Simulation summary

| Formula | Space group | System | expt. | Method | Remark | Result |
|---|---|---|---|---|---|---|
| ZrInSn (0 0 1) | Cmcm, orthorhombic | 10.4 Å film | - | HSEsol | - | WF 4.16 eV |
| Fe2RuB3 | R32, rhombohedral | - | - | HSE06 | - | average DOS within approximately ±0.4 eV of the Fermi level 0.266 states/eV per atom; Hill-averaged shear modulus GH 203.4 GPa; Young's modulus E in the Hill approximation 506.1 GPa; maximum zone-centre phonon frequency ω_max of the modelled cell 673.2 1/cm; ΔH_mix relative to RuB (P-6m2) and FeB (P-6m2) 47.94 meV atom⁻¹; Voigt-Reuss-Hill Poisson ratio ν_VRH 0.244 |
| Sr2Ni4Ga3Sn | C222, orthorhombic | substitutional Zn on the Ni site (site 2 of 3), 1 in 12 | - | r²SCAN | - | substitutional energy 0.19 eV |
| CdInSbS (11-20) | R3m, rhombohedral | 8.8 Å film | - | GGA-PBEsol | - | electron affinity (EA) 3.96 eV |
| LiBaP | P-6m2, hexagonal | substitutional La on the Ba site, 1 in 8 | - | HSE06 | doubtful: it includes the strain energy of another functional's geometry | substitutional energy 0.15 eV |
| CaY2O4 | Cmcm | - | - | r²SCAN | - | formation energy from the elements -3.67 eV/atom |
| Au2Zn2Al | P2/c, monoclinic | substitutional Ge on the Al site, 1 in 6 | - | HSE06 | - | average DOS within approximately ±0.4 eV of the Fermi level 0.255 states/eV per atom |
| keatite (silica) | - | substitutional S on the O site (site 1 of 3), 1 in 24 | - | r²SCAN | - | substitutional energy 3.74 eV |
| ZrTi3Mn2 | P4/mmm, tetragonal | - | - | HISS | - | calculated energy gap 0.00 eV |
| Ti2Ru (0 1 0) | Cmcm, orthorhombic | 19.8 Å film | - | r²SCAN+D3(BJ)-ATM | - | WF 4.42 eV |
| RbKAuAs (1 1 0) | Ama2, orthorhombic | 9.7 Å film | - | GGA-PBEsol | - | mean NN distance 2.862 Å; separation of the film's two opposite outermost atomic planes 8.193 Å; shortest interatomic distance d_min 2.461 Å |
| SnSi3 | Cm | - | - | r²SCAN | - | Hill-averaged shear modulus GH 39.78 GPa; Young's modulus E in the Hill approximation 99.43 GPa; mixing energy relative to Si and Sn in the Cmcm structure 101.5 meV atom⁻¹; Voigt-Reuss-Hill Poisson ratio ν_VRH 0.250; empirically estimated Vickers hardness 6.007 GPa; isotropic aggregate VP 6.001 km s⁻¹ |
| Ca2Pd3RhGe2P2 | C2, monoclinic | - | - | GGA-PBEsol | - | mean atomic volume 17.2 Å3/atom |
| MnAl5 | P2_1/m, monoclinic | - | - | HISS | - | average DOS within approximately ±0.4 eV of the Fermi level 0.323 states/eV per atom |
| Sc3As2S | P-3m1 | (10-10) surface, 6.5 Å film | - | HSE06 | doubtful: it includes the strain energy of another functional's geometry | surface energy γ 1.93 J m-2 |
| Ga3B2NP4 | R3m, rhombohedral | - | - | HISS+SOC | - | calculated lowest direct band-gap energy E_dir 0.801 eV; hole effective mass mh* harmonically averaged over directions 0.311 mₑ |
| Sr2MgTeO6 | C2/m, monoclinic | - | - | GGA-PBEsol | - | calculated largest gap near EF 2.730 eV; calculated ε(lowest unoccupied) − ε(highest occupied) 2.730 eV |
| Hf2Ta2S5Se3 | P3m1, trigonal | neutral S-on-Se antisite defect (site 2 of 3), 36-atom cell | - | HSE06+D3(BJ) | - | average DOS within approximately ±0.4 eV of the Fermi level 0.284 states/eV per atom |
| La3ZrSb5 | P6_3/mcm, hexagonal | neutral vacancy on the Sb sublattice (8-fold site), 36-atom cell, from the pure elements | - | LDA | doubtful: it includes the strain energy of another functional's geometry | formation energy E_f 1.83 eV |
| La4Ag2O (1 0 0) | I4/mmm, tetragonal | 12.4 Å film | - | r²SCAN | - | calculated energy gap 0.00 eV |
| Mn2GeSe4 (1 0 1) | I-42m, tetragonal | 10.1 Å film | - | r²SCAN | not the ground state | highest spin magnetic moment among all atomic sites 4.429 μB |
| Pt2AgZn2 (1 0 1) | P4/mbm, tetragonal | 10.5 Å film | - | r²SCAN | - | mean NN distance 2.571 Å; separation of the film's two opposite outermost atomic planes 9.748 Å; shortest interatomic distance d_min 2.468 Å |
| Pd2Ga | P-1, triclinic | - | Pd2Ga (Pnma): volume = 14.54 Å³/atom (diffraction) | r²SCAN | - | mean atomic volume 14.7 Å3/atom |
| Ag2In2Se3Te | C2, monoclinic | substitutional Zn on the In site, 1 in 8 | - | vdW-DF2 | doubtful: it includes the strain energy of another functional's geometry | substitutional energy 0.33 eV |